Calculated properties

Compound  Symmetry  System  Method  Remark  Result  experiment
Ba4Zn2PNAs2  Pm  -  GGA-PBEsol  -  theoretical smallest direct gap 0.386 eV  -
RbTaBr6  R-3m  -  PET-MAD-S 1.6 (machine-learned potential)  -  elastic constant C44 6.78 GPa; Poisson's ratio (Hill average) 0.364  -
In4Pb  P-3m1  -  r²SCAN  -  volume 28 Å³/atom  -
ZrSHCl  R3m  -  r2SCAN+D3(BJ)  -  hole mass (harmonic mean over directions) 0.877 m_e  -
LaGaPBi  #20  -  GGA-PBEsol  -  formation energy -0.7 eV/atom  -
NaAg2InCl6  #146  -  MACE-MPA-0 (machine-learned potential)  -  bulk modulus 26 GPa  -
K2Mg2SbBi  #119  -  r²SCAN  -  formation energy -0.7 eV/atom  -
In2Al2BP5  #8  biaxially strained by -1.2% in the (010) plane  GGA-PBEsol  -  volume 20 Å³/atom  -
LaCrS3  #148  -  GGA-PBEsol  -  formation energy -1.4 eV/atom  -
lanthanum polonide  #225  -  r2SCAN+SOC  -  volume 37 Å³/atom  -
ScHfAu4Si2  Amm2  -1.6% biaxial strain in the (001) plane  r²SCAN  -  density of states within about 0.2 eV of the Fermi level 0.245 states/eV per atom; energy relative to the unstrained cell 7.258 meV/atom; mean in-plane stress, positive in tension -4.224 GPa  -
NiCO3  R-3c  +2% uniaxial strain along [1-100]  SCAN  not the ground state  largest spin moment on one atom 1.719 μB  NiCO3 (R-3c): ordered moment = 1.9 μB (for Ni, at 4.5 K, by neutron diffraction, on a powder)
Pd2CuSn  Pmmn  -  GGA-PBEsol  -  density of states within about 0.4 eV of the Fermi level 0.372 states/eV per atom  -
AgMnSnSe4  #74  -  GGA-PBEsol  -  formation energy -0.3 eV/atom  -
Mg2InVO6  #146  -  TM  -  volume 11 Å³/atom  -
CuAgSbO3  Pc  -  r2SCAN+D3(BJ)  -  electron effective mass 2.12 m_e  -
Ta4CrC4  I4/m  -  r²SCAN  doubtful: a missing or small moment may come from starting with too little spin, or none  formation energy -0.6 eV/atom  -
Co2Te  #63  -  DFT-LDA  -  magnetic moment 0.7 μB/atom  -
HfW4Si3C8  #156  biaxially strained by -1.5% in the (0001) plane  r²SCAN  -  lattice constant a 3.117 Å; lattice constant c 22.84 Å; density 9.454 g/cm³; mean distance to the nearest neighbour 1.949 Å; shortest distance from C to its first shell of neighbours 1.880 Å; longest distance from C to its first shell of neighbours 2.212 Å  -
LaNi  #194  -  GGA-PBEsol  -  density of states within about 0.2 eV of the Fermi level 0.932 states/eV per atom; mean Fermi velocity 3.674 10⁵ m/s  -
ordered Ba2.5Sr0.5Ti2O7  #38  external pressure of 3 GPa  GGA-PBEsol  -  volume 13 Å³/atom  -
YAgTe2  C2/m  -  GGA-PBEsol  doubtful  static dielectric constant 19  -
orthorhombic SrCuO2  -  external pressure of 5 GPa  r²SCAN  -  lattice constant a 3.483 Å; lattice constant b 16.11 Å; lattice constant c 3.885 Å; density 5.580 g/cm³; mean distance to the nearest neighbour 2.028 Å; shortest distance from Cu to its first shell of neighbours 1.882 Å  SrCuO2 (Cmcm) at ambient pressure: density = 5.32 g/cm³ (single crystal, X-ray density); SrCuO2 (orthorhombic, zigzag Cu-O chains, Cmcm): a = 3.574, b = 16.332, c = 3.911 Å (powder X-ray diffraction, on the paper's own axes)
Zr4Mo4SiGe3  Pm  -  AM05  doubtful: it includes the strain energy of another functional's geometry  formation energy -0.7 eV/atom  -